Computed values

With PBEsol, we obtain for MgSe3Te3Zn5 [P3m1, No. 156] (+1.12% shear strain between [11-20] and [0001]) a lowest optical phonon at the zone centre (negative if imaginary) of 23.75 cm⁻¹. Calculations on Ti2CO2 [I4/mmm] with r2SCAN (remark: doubtful: it includes the strain energy of another functional's geometry) yield a formation energy of -1.35 eV per atom. Calculations on TiGe3O8 [C2/m] with r2SCAN yield a volume of 9.6 Å³ per atom. Calculations on Pt2SSe3 [Pm] (Pm order with 42% unlike pairs) with r2SCAN+D3(BJ) yield a density of states within about 0.4 eV of the Fermi level of 0.151 states/eV per atom and an energy relative to the P2/m order of 0.836 meV/atom. Calculations on ordered Sn0.25Ge0.75Se [C2/m, No. 12] (-0.5% biaxial strain in the (001) plane) with PET-OMat-S (machine-learned potential) yield an energy relative to the unstrained cell of 0.369 meV/atom and a mean in-plane stress, positive in tension of -0.497 GPa. With PBEsol, we obtain for Co3RuSi4 [R3, No. 146] (+3% biaxial strain in the (10-10) plane) a volume of 11.6 Å³ per atom. Calculations on Ba2O6PbZr [Fm-3m, No. 225] with revTPSS (remark: without LO-TO splitting) yield a highest zone-center phonon frequency of 750 cm⁻¹. With PBE, we obtain for fcc Fe (remark: not the ground state) a mean Fermi velocity of 3.764 10⁵ m/s, a spin polarisation near the Fermi level of 13.02 %, a shear modulus (Hill average) of 141.4 GPa, a Young's modulus (Hill average) of 347.0 GPa, an elastic constant C44 of 184.8 GPa and a largest spin moment on one atom of 1.000 μB. When Fe (Fm-3m) is measured, the Young's modulus is 120 GPa (austenite (fcc), 1185 K, dynamic technique), the C44 is 77 GPa (γ (fcc), single crystal, 1428 K, adiabatic, approximate) and the ordered moment is 0.7 μB (γ, for Fe, neutron diffraction). When Fe (Im-3m) is measured, the shear modulus is 82 GPa (polycrystal, electrolytic). With MACE-MPA-0 (machine-learned potential), we obtain for GdPt2Si2 [I4/mmm, No. 139] a volume of 17.5 Å³ per atom. As measured, GdPt2Si2 (P4/nmm) has a volume of 17.17 Å³/atom (diffraction). With PBEsol, we obtain for Si4Ta3V [Pmmm, No. 47] a formation energy of -0.31 eV per atom. With PET-MAD-S 1.6 (machine-learned potential), we obtain for fluorite-type O2Si [Fm-3m, No. 225] an energy relative to the P3221 structure of 1348 meV/atom. Calculations on SbNbAs2I2 [Imm2] with PBEsol yield a volume of 30.0 Å³ per atom. Calculations on PtTe [P4_2/mmc, No. 131] with r2SCAN yield a calculated band gap of 0.00 eV. In experiments on PtTe (orthorhombic), the band gap is 0 eV (a metal, no gap). Calculations on rhombohedral Sb with PBEsol (remark: doubtful) yield a density of states within about 0.4 eV of the Fermi level of 0.197 states/eV per atom. Calculations on S5SeZr3 [P3m1, No. 156] with PBE+D3(BJ) yield a hole mass (harmonic mean over directions) of 0.304 m_e, a shear modulus (Hill average) of 27.65 GPa, a Young's modulus (Hill average) of 67.17 GPa, an elastic constant C11 of 133.4 GPa and an elastic constant C12 of 26.40 GPa. Calculations on Hf4MnZr3 [Pmm2, No. 25] (+3.38% shear strain between [001] and [010]) with BLYP yield a net magnetic moment of 0.42 μB per atom.